Crystal	Symmetry	Method	Remark	Result	measured
La2LuAlO6	R-3	DFT-r2SCAN	doubtful: two programs disagree under PBEsol	electron effective mass 3.43 m₀	-
chalcopyrite MgSiAs₂	-	DFT (LDA)	-	calculated minimum direct energy gap 1.399 eV	optical gap 1.83 eV (at an unstated temperature)